CaBPO5 (P3221): theory against experiment

### Volume
| source | value | notes |
|---|---|---|
| experiment | 10.65 Å³/atom | diffraction |
| r2SCAN | 10.65 Å³/atom | calculated |
| LDA | 10.25 Å³/atom | calculated |
| PBEsol | 10.67 Å³/atom | calculated |
| mBEEF | 10.84 Å³/atom | calculated |
| MACE-MPA-0 (machine-learned potential) | 11 Å³/atom | calculated |

### Density
| source | value | notes |
|---|---|---|
| experiment | 3.106 g/cm³ | hexagonal |
| r2SCAN | 3.153 g/cm³ | calculated |